Simulation summary

Formula & Space group & Theory & Result & experimental value \\
\hline
Rb2CuFeCl6 & C2/m & r2SCAN+U+rVV10 & density 3.32 g/cm³; energy above competing phases 7 meV/atom & - \\
Ca3Mn2NiSi3 & P4/nmm & r2SCAN & volume 20 Å³/atom & - \\
Ba2LuBiO6 & Fm-3m & r2SCAN+rVV10 & formation energy -2.8 eV/atom & - \\
KCrCl3 & C2/c & r2SCAN+U+rVV10 & volume 24 Å³/atom & - \\
Rh3In11 & Pm & r2SCAN & volume 24 Å³/atom & - \\
PbLu2Te4 & C2/m & r2SCAN+rVV10 & formation energy -1.2 eV/atom & - \\
Ti3Fe5Co4Al4 & P-43m & r2SCAN & magnetic moment 0.3 μB/atom & - \\
KAl(CO3)2 & R-3c & r2SCAN+rVV10 & density 2.77 g/cm³; energy above competing phases -85 meV/atom; cohesive energy 5.85 eV/atom & - \\
GaBS3 & Cc & HSEsol & calculated least direct gap 3.34 eV; density 3.46 g/cm³; energy above competing phases 51 meV/atom & - \\
wolframite-type magnesium tungstate & - & HSE06 & calculated band gap 5.0 eV & band gap 4.06 eV (wolframite, monoclinic) \\
MnPtO4 & P1 & HSE06 & calculated least direct gap 2.22 eV & - \\
hexagonal C40 titanium disilicide & - & r2SCAN & formation energy -0.5 eV/atom & TiSi2 (orthorhombic, Fddd): formation enthalpy -42.9 kcal/mol \\
SnI2F2 & I4/mmm & an optimally tuned hybrid (PBE-based, with a spin-orbit correction) & calculated excess of the least direct gap over the band gap, by the optimally tuned hybrid 0.00 eV & - \\
V11Co2Rh3 & P-4m2 & r2SCAN & largest atomic moment 1.18 μB; magnetisation 0.14 T; size of the spin polarisation at Fermi level 36 %; lead of parallel spins over the best other order 3 meV per magnetic atom & - \\
epsilon-tantalum nitride & P-62m & PBE & bulk modulus 307 GPa & bulk modulus 288 GPa (powder, synchrotron X-ray diffraction in a diamond anvil cell) \\
CuNiO2 & I41/amd & r2SCAN linear response & Curie-Weiss temperature by linear response -294 K; mean-field Néel temperature by linear response 395 K & - \\